{"compound": "triclinic C10H10Cl2CdN6O2", "space_group": "P-1, triclinic", "system": "-1.2% biaxial strain in the (001) plane", "method": "rVV10", "computed band gap [eV]": 2.39}
{"compound": "monoclinic La3In4Ge2", "space_group": "C2/m, monoclinic", "system": "+1.5% biaxial strain in the (001) plane", "method": "HSE", "computed band gap [eV]": 0.00}
{"compound": "orthorhombic ZnSnSCl2", "space_group": "Cmcm, orthorhombic", "system": "-0.8% uniaxial strain along [001]", "method": "r2SCAN+rVV10", "computed band gap [eV]": 2.52}
{"compound": "WMoS4", "space_group": "Cm", "method": "PBEsol+DMFT", "computed band gap [eV]": 0.93, "lab value": "WMoS4 (alloy, P63/mmc): band gap = 1.4 eV (photoluminescence at ambient conditions)"}
{"compound": "orthorhombic La4NiO8", "space_group": "Cmmm, orthorhombic", "method": "HSE", "remark": "doubtful: the cells may differ in a second way, such as a distortion that only some of them made, so their differences needn't come from the stated change", "computed band gap [eV]": 2.07}
{"compound": "rhombohedral ordered RuSi0.75Ge0.25", "space_group": "R3, rhombohedral", "system": "-2.4% uniaxial strain along [1-100]", "method": "HSE", "computed band gap [eV]": 0.61}
{"compound": "rhombohedral zinc metasilicate", "space_group": "R32, rhombohedral", "system": "-0.5% biaxial strain in the (0001) plane", "method": "GGA-PBEsol", "computed band gap [eV]": 3.24}
{"compound": "P2-sodium cobalt oxide", "system": "+3% shear strain between [1-100] and [0001]", "method": "HSE", "remark": "doubtful: two programs disagree under PBEsol", "computed band gap [eV]": 4.03}
{"compound": "D03 triiron aluminide", "system": "+1% biaxial strain in the (111) plane", "method": "HSE", "computed band gap [eV]": 0.00, "lab value": "unstrained Fe3Al (Fm-3m): band gap = 0 eV (metallic, no gap)"}
{"compound": "cubic WCo4Pt", "space_group": "F-43m, cubic", "method": "WC", "computed band gap [eV]": 0.00}
{"compound": "rock salt scandium monoselenide", "space_group": "Fm-3m, cubic", "system": "-1.5% biaxial strain in the (111) plane", "method": "GGA-PBEsol", "computed band gap [eV]": 0.00}
{"compound": "rhombohedral Fe5Co2Pd", "space_group": "R3m, rhombohedral", "method": "GGA-PBEsol", "computed band gap [eV]": 0.00}